Calculated properties

orthorhombic YAuOS (space group Cmme, No. 67) by GW (G₀W₀@r²SCAN) → theoretical minimum direct band gap 0.903 eV
monoclinic Ta5Nb3N6 (space group C2/m, No. 12) by AM05 → mean density of states in a window of roughly ±0.4 eV centred on E_F 0.355 states/eV per atom
orthorhombic Zn5HgSiO8 (space group Immm, No. 71) by WC (remark: doubtful: it includes the strain energy of another functional's geometry) → formation enthalpy -1.41 eV per atom
MgCd3S4 (space group P21/m) by optPBE-vdW → atomic volume 20.3 Å³ per atom
tetragonal Mn2GeAl (space group P4/mmm, No. 123) by PBEsol+DMFT → theoretical band gap E_g 0.00 eV
tetragonal CuTe (space group P4/nmm, No. 129) by rVV10 → atomic volume 23.7 Å³ per atom [expt.: CuTe (Pmmn): volume 22.45 Å³/atom (diffraction)]
cubic Mo3W5 (space group Im-3m, No. 229), on the lattice of Nb3W5 by HSE03+SOC → mean density of states in a window of roughly ±0.2 eV centred on E_F 0.388 states/eV per atom
orthorhombic Zr4MoCN4 (space group Imm2, No. 44) by r2SCAN (remark: doubtful: it includes the strain energy of another functional's geometry) → formation enthalpy -1.52 eV per atom
monoclinic C28H22O2S4 (space group P2_1/c, No. 14), at 0.5 GPa by rVV10 → lowest optical phonon frequency at Γ (imaginary shown as negative) 17.28 cm^-1
hexagonal SiO2 (space group P6_322, No. 182), -2.4% uniaxial strain along [11-20], other dimensions held by TASK → CBM effective mass 0.58 m_e [expt.: SiO2 (amorphous): electron mass 0.5 m_e (film, tunnelling effective mass, thermally grown thin oxide, Fowler-Nordheim tunnelling)]
cubic AuCu (space group Pm-3m, No. 221) by AM05 → atomic volume 14.1 Å³ per atom [expt.: AuCu (P4/mmm): volume 14.39 Å³/atom (diffraction)]
Ni2Cu3Ag3Al2 (space group Pm) by PBEsol → formation enthalpy 0.07 eV per atom